Computed values

r2SCAN+U predicts that FeInO3 (space group R3m) has a maximum local magnetic moment of 3.83 Bohr magnetons, a saturation magnetisation μ_0M_s of 0.00 T and an energetic preference for ferromagnetism over the lowest-lying alternative ordering of -197.7 meV per magnetic atom. r2SCAN meta-GGA gives LiMn3Te4 (space group #221) a maximum local magnetic moment of 4.46 Bohr magnetons, a saturation magnetisation μ_0M_s of 0.84 T, a magnitude of the spin polarization at the Fermi level of 100 % and an energetic preference for ferromagnetism over the lowest-lying alternative ordering of 12 meV per magnetic atom. r2SCAN meta-GGA predicts that Sc3O5 (space group #1) (remark: the magnetic order is undecided) has a maximum local magnetic moment of 0.33 Bohr magnetons, a saturation magnetisation μ_0M_s of 0.02 T and an energetic preference for ferromagnetism over the lowest-lying alternative ordering of 0.0 meV per magnetic atom. r2SCAN+U predicts that SrGe2VO6 (space group #5) (remark: the magnetic order is undecided) has a maximum local magnetic moment of 0.82 Bohr magnetons, a saturation magnetisation μ_0M_s of 0.09 T and an energetic preference for ferromagnetism over the lowest-lying alternative ordering of 0.0 meV per magnetic atom. r2SCAN+U gives Fe2MoO5 (space group P21/m) a maximum local magnetic moment of 3.63 Bohr magnetons, a saturation magnetisation μ_0M_s of 0.00 T and an energetic preference for ferromagnetism over the lowest-lying alternative ordering of -221 meV per magnetic atom. r2SCAN+rVV10 gives MnTa7Nb8S8 (space group #99) (remark: the magnetic order is undecided) a maximum local magnetic moment of 3.46 Bohr magnetons, a saturation magnetisation μ_0M_s of 0.09 T, a magnitude of the spin polarization at the Fermi level of 24 % and an energetic preference for ferromagnetism over the lowest-lying alternative ordering of 1 meV per magnetic atom. GGA-PBEsol predicts that Zn11Cr4TiN16 (space group #81) has a maximum local magnetic moment of 0.37 Bohr magnetons, a saturation magnetisation μ_0M_s of 0.06 T, a magnitude of the spin polarization at the Fermi level of 74 % and an energetic preference for ferromagnetism over the lowest-lying alternative ordering of 10 meV per magnetic atom. r2SCAN meta-GGA gives KFeB3As (space group #139) a maximum local magnetic moment of 3.04 Bohr magnetons, a saturation magnetisation μ_0M_s of 0.00 T, a magnitude of the spin polarization at the Fermi level of 0.00 % and an energetic preference for ferromagnetism over the lowest-lying alternative ordering of -241 meV per magnetic atom. r2SCAN meta-GGA predicts that Cr2Ge3O9 (space group #15) has a maximum local magnetic moment of 2.29 Bohr magnetons, a saturation magnetisation μ_0M_s of 0.00 T and an energetic preference for ferromagnetism over the lowest-lying alternative ordering of -47 meV per magnetic atom. r2SCAN+U gives Mn2VF6 (space group #162) a maximum local magnetic moment of 4.27 Bohr magnetons, a saturation magnetisation μ_0M_s of 0.72 T and an energetic preference for ferromagnetism over the lowest-lying alternative ordering of -8 meV per magnetic atom. r2SCAN meta-GGA predicts that CaPd5C3 (space group #147) (remark: the magnetic order is undecided) has a maximum local magnetic moment of 0.23 Bohr magnetons, a saturation magnetisation μ_0M_s of 0.03 T, a magnitude of the spin polarization at the Fermi level of 25 % and an energetic preference for ferromagnetism over the lowest-lying alternative ordering of 0.0 meV per magnetic atom. r2SCAN+U predicts that Be4Al5V3O16 (space group #11) has a maximum local magnetic moment of 1.55 Bohr magnetons, a saturation magnetisation μ_0M_s of 0.00 T and an energetic preference for ferromagnetism over the lowest-lying alternative ordering of -2 meV per magnetic atom. r2SCAN+U predicts that RbLiFe2O4 (space group #182) has a maximum local magnetic moment of 3.67 Bohr magnetons, a saturation magnetisation μ_0M_s of 0.00 T and an energetic preference for ferromagnetism over the lowest-lying alternative ordering of -315 meV per magnetic atom. r2SCAN meta-GGA predicts that Mn2Co2Al4B (space group #123) has a maximum local magnetic moment of 2.55 Bohr magnetons, a saturation magnetisation μ_0M_s of 0.49 T, a magnitude of the spin polarization at the Fermi level of 25 % and an energetic preference for ferromagnetism over the lowest-lying alternative ordering of 28 meV per magnetic atom. r2SCAN meta-GGA gives Mg2InRuO6 (space group #146) a maximum local magnetic moment of 1.59 Bohr magnetons, a saturation magnetisation μ_0M_s of 0.00 T and an energetic preference for ferromagnetism over the lowest-lying alternative ordering of -17 meV per magnetic atom. r2SCAN meta-GGA predicts that SrMo2O4 (space group #59) (remark: the magnetic order is undecided) has a maximum local magnetic moment of 0.13 Bohr magnetons, a saturation magnetisation μ_0M_s of 0.00 T, a magnitude of the spin polarization at the Fermi level of 0.00 % and an energetic preference for ferromagnetism over the lowest-lying alternative ordering of -0.7 meV per magnetic atom. r2SCAN meta-GGA predicts that Mn2Ni3Ga (space group #164) (remark: the magnetic order is undecided) has a maximum local magnetic moment of 3.55 Bohr magnetons, a saturation magnetisation μ_0M_s of 0.66 T, a magnitude of the spin polarization at the Fermi level of 60 % and an energetic preference for ferromagnetism over the lowest-lying alternative ordering of -141 meV per magnetic atom. r2SCAN meta-GGA predicts that TiMnH (space group #51) has a maximum local magnetic moment of 2.28 Bohr magnetons, a saturation magnetisation μ_0M_s of 0.50 T, a magnitude of the spin polarization at the Fermi level of 35 % and an energetic preference for ferromagnetism over the lowest-lying alternative ordering of -67 meV per magnetic atom. r2SCAN meta-GGA gives BaVAg6 (space group P4/nmm) a maximum local magnetic moment of 1.83 Bohr magnetons, a saturation magnetisation μ_0M_s of 0.00 T and a magnitude of the spin polarization at the Fermi level of 0.00 %. In experiments on Cu3(PO4)2 (P-1), the ordered moment is 0.68 μB (for Cu). r2SCAN+rVV10 gives copper phosphate (Cu3(PO4)2) (space group #2) a maximum local magnetic moment of 0.70 Bohr magnetons, a saturation magnetisation μ_0M_s of 0.00 T and an energetic preference for ferromagnetism over the lowest-lying alternative ordering of -15 meV per magnetic atom. r2SCAN meta-GGA gives CaMnHf2Se6 (space group #43) a maximum local magnetic moment of 4.42 Bohr magnetons, a saturation magnetisation μ_0M_s of 0.00 T and an energetic preference for ferromagnetism over the lowest-lying alternative ordering of -2 meV per magnetic atom. r2SCAN meta-GGA predicts that Mn3ScO6 (space group P1) has a maximum local magnetic moment of 3.31 Bohr magnetons, a saturation magnetisation μ_0M_s of 0.00 T and an energetic preference for ferromagnetism over the lowest-lying alternative ordering of -10 meV per magnetic atom. r2SCAN meta-GGA gives Ta9W3Fe14 (space group #160) a maximum local magnetic moment of 2.62 Bohr magnetons, a saturation magnetisation μ_0M_s of 0.01 T, a magnitude of the spin polarization at the Fermi level of 2 % and an energetic preference for ferromagnetism over the lowest-lying alternative ordering of -23 meV per magnetic atom. r2SCAN meta-GGA gives MnFe5B3 (space group #69) a maximum local magnetic moment of 2.62 Bohr magnetons, a saturation magnetisation μ_0M_s of 2.00 T, a magnitude of the spin polarization at the Fermi level of 30 % and an energetic preference for ferromagnetism over the lowest-lying alternative ordering of 64 meV per magnetic atom. r2SCAN+rVV10 predicts that Ge2MoS7 (space group #12) has a maximum local magnetic moment of 0.36 Bohr magnetons, a saturation magnetisation μ_0M_s of 0.00 T and an energetic preference for ferromagnetism over the lowest-lying alternative ordering of -2 meV per magnetic atom. r2SCAN meta-GGA predicts that In2IrO5 (space group P2/m) has a maximum local magnetic moment of 0.59 Bohr magnetons, a saturation magnetisation μ_0M_s of 0.04 T, a magnitude of the spin polarization at the Fermi level of 32 % and an energetic preference for ferromagnetism over the lowest-lying alternative ordering of -28 meV per magnetic atom. r2SCAN meta-GGA gives Mn5AgGe4 (space group #11) a maximum local magnetic moment of 3.73 Bohr magnetons, a saturation magnetisation μ_0M_s of 1.27 T, a magnitude of the spin polarization at the Fermi level of 13 % and an energetic preference for ferromagnetism over the lowest-lying alternative ordering of 4 meV per magnetic atom. r2SCAN meta-GGA gives Sr8ScHfV6O24 (space group Pm-3m) a maximum local magnetic moment of 0.73 Bohr magnetons, a saturation magnetisation μ_0M_s of 0.12 T, a magnitude of the spin polarization at the Fermi level of 100 % and an energetic preference for ferromagnetism over the lowest-lying alternative ordering of 8 meV per magnetic atom. r2SCAN meta-GGA predicts that CuBO3 (space group #167) has a maximum local magnetic moment of 0.97 Bohr magnetons, a saturation magnetisation μ_0M_s of 0.00 T and an energetic preference for ferromagnetism over the lowest-lying alternative ordering of -168 meV per magnetic atom. r2SCAN meta-GGA gives Sr3BiMnFeSb2O12 (space group Cc) a maximum local magnetic moment of 3.94 Bohr magnetons, a saturation magnetisation μ_0M_s of 0.00 T and an energetic preference for ferromagnetism over the lowest-lying alternative ordering of -166 meV per magnetic atom. r2SCAN meta-GGA predicts that Ti3Zn2N (space group P4132) has a maximum local magnetic moment of 0.46 Bohr magnetons, a saturation magnetisation μ_0M_s of 0.33 T, a magnitude of the spin polarization at the Fermi level of 45 % and an energetic preference for ferromagnetism over the lowest-lying alternative ordering of 9 meV per magnetic atom. r2SCAN+U gives TlFeO(CO3) (space group #62) a maximum local magnetic moment of 3.84 Bohr magnetons, a saturation magnetisation μ_0M_s of 0.00 T and an energetic preference for ferromagnetism over the lowest-lying alternative ordering of -101 meV per magnetic atom.